DFT results

CdPb$_{5}$S$_{6}$ [C2/m, monoclinic] was studied in DFT-HSE06, where its formation energy equals -0.57 eV/atom. A (110)-oriented surface of CuRh$_{3}$Sc$_{4}$ [P4/mmm, tetragonal] (d$_{slab}$ = 6.7 Å) was studied in DFT-r2SCAN, where its surface energy equals 1.63 J/m2. A (100) surface slab of Au$_{3}$Lu (thickness ≈ 7 Å) was studied in DFT-r2SCAN (remark: doubtful), where its density of states within about 0.2 eV of the Fermi level equals 0.350 states/eV per atom. MnGaSi [I4/mmm] was studied in PET-OMat-S (machine-learned potential), where its formation energy equals -0.26 eV/atom. The (11-20) surface of AgZnGa [P3m1] (7.3 Å film) was studied in DFT-HSE06 (remark: doubtful: it includes the strain energy of another functional's geometry), where its surface energy equals 0.75 J/m2. Within DFT-PBEsol, rhombohedral sodium niobate [R3c, rhombohedral] is found to have a volume of 11.9 Å³/atom. Experiment gives it a volume of 11.93 Å³/atom (84 K, diffraction). Within optPBE-vdW, a (010)-oriented surface of Ti$_{3}$Se$_{4}$ [C2/m, monoclinic] (d$_{slab}$ = 8.7 Å) is found to have a work function of 4.60 eV. TiHfS$_{4}$ [Imma, orthorhombic] was studied in DFT-PBEsol, where its shear modulus (Hill average) equals 30.95 GPa, its Young's modulus (Hill average) equals 76.52 GPa, its highest zone-centre vibration of the computed cell equals 347.3 cm⁻¹, its Poisson's ratio (Hill average) equals 0.236, its longitudinal speed of sound in a polycrystal equals 4.314 km/s and its transverse speed of sound in a polycrystal equals 2.536 km/s. Cu$_{2}$Ag$_{8}$Mn [C2/m, monoclinic] was studied in DFT-PBEsol, where its formation energy equals 0.12 eV/atom. Within DFT (LDA), Al14GeP10Sb5 [C2] (remark: doubtful: the moment doesn't fit the electron count, so bands are partly filled on this k-mesh) is found to have a largest spin moment on one atom of 0.079 μB. Within DFT-r2SCAN, a neutral Sc vacancy (7-fold site) in Sc4IrNi2 [R-3m] (28-atom cell) is found to have a density of states within about 0.4 eV of the Fermi level of 0.585 states/eV per atom. Au at the Ni position (AuNi) in Al$_{4}$NiCoIr$_{2}$ [P4/mmm, tetragonal] (substituted fraction x = 1/4) was studied in PBEsol+SOC, where its density of states within about 0.4 eV of the Fermi level equals 0.413 states/eV per atom, its net spin moment of the cell equals 1.939 μB, its largest spin moment on one atom equals 0.502 μB and its largest orbital moment on one atom, in size equals 0.008 μB. Within r2SCAN+D3(BJ), As substituting for Se (next to 3 Zr) in ZrSn3S6Se2 [P3m1] (1 in 6) is found to have a lattice constant a of 3.698 Å, a lattice constant c of 23.84 Å, a mean distance from the doped site to its 3 nearest neighbours of 2.671 Å and a change in volume per atom of -1.095 %. Within DFT-r2SCAN, the (100) surface of Zn2In3 [P4/mbm] (14.4 Å film) is found to have a density of states within about 0.2 eV of the Fermi level of 0.337 states/eV per atom. Within r2SCAN+D4, a neutral Cd-site vacancy (VCd) in Bi$_{2}$CdK$_{4}$ [R$\bar{3}$m, rhombohedral] (28-atom supercell, elemental reference states) is found to have a formation energy of 1.10 eV. Co at the Zn position (Co$_{Zn}$) in V$_{2}$ZnO$_{4}$ [I4$_{1}$/amd, tetragonal] (substituted fraction x = 1/4) was studied in DFT-r2SCAN (remark: not the ground state), where its lattice constant a equals 5.937 Å, its lattice constant c equals 8.350 Å, its mean distance from the doped site to its 4 nearest neighbours equals 1.950 Å and its change in volume per atom equals 0.191 %. Within DFT-r2SCAN, Si substituting for Al in YbAl2 [Fd-3m] (1 in 16) (remark: doubtful) is found to have a density of states within about 0.4 eV of the Fermi level of 3.108 states/eV per atom. The (010) surface of MoBiO4 [Pnc2] (8.1 Å film) was studied in optB86b-vdW, where its electron affinity equals 4.42 eV. Within DFT-r2SCAN, a (010)-oriented surface of RuMo$_{2}$V$_{3}$ [Cmmm, orthorhombic] (d$_{slab}$ = 19.2 Å) is found to have a surface energy of 2.92 J/m2. Co2HfSiGe [Cmcm] was studied in DFT-r2SCAN, where its density equals 9.694 g/cm³, its mean distance to the nearest neighbour equals 2.356 Å, its lattice constant a equals 5.293 Å, its lattice constant b equals 9.723 Å, its lattice constant c equals 5.286 Å and its mean distance from Si to its 5 nearest neighbours equals 2.239 Å. Within DFT-r2SCAN, Hf substituting for Zr (8-fold site) in Zr5Pt3 [P63/mcm] (1 in 20) is found to have a substitution energy of 0.00 eV. Pd at the Rh position (PdRh) in CuRh$_{2}$Si [Fm$\bar{3}$m, cubic] (substituted fraction x = 1/16) was studied in DFT-PBEsol, where its density of states within about 0.4 eV of the Fermi level equals 0.400 states/eV per atom. Within PBEsol+D3(BJ), neutral Sn on the Zn site (SnZn) in SnGa$_{2}$ZnO$_{6}$ [P$\bar{3}$m1, trigonal] (supercell of 40 atoms) is found to have a calculated widest gap near the Fermi level of 0.627 eV and a calculated gap between filled and empty levels of 0.000 eV. Within SG4, a (10$\bar{1}$0)-oriented surface of Al$_{3}$CoTa$_{2}$ [P6$_{3}$/mmc, hexagonal] (d$_{slab}$ = 13.2 Å) is found to have a work function of 4.02 eV.